First-principles data

With DFT-r2SCAN, we obtain for ScAl3 (R-3m) an enthalpy of formation of -0.46 eV per atom. Experiment gives ScAl3 (L12 ordered cubic, Pm-3m) a formation enthalpy of -174 kJ/mol (300 K).

Calculations on CuCo3Sn2S8 (Imm2) with DFT-r2SCAN yield an enthalpy of formation of -0.47 eV per atom.